DFT results

Ga₃MgGe (P4/nmm) by r2SCAN meta-GGA -> computed E_gap 0.00 eV
In₂Cd₃Te₆ (R3) by r2SCAN meta-GGA -> net magnetic moment μ 0.00 μB/atom
AgSbS₂ (Cmc2₁) by r2SCAN+rVV10 -> cell volume per atom 23.4 A^3/atom; vs lab value: AgSbS2 (C2/c): volume = 23.17 Å³/atom (diffraction)
Pd₈Ti (I4/mmm) by r2SCAN, from the optical spectrum -> plasma frequency of the conduction electrons 5.02 eV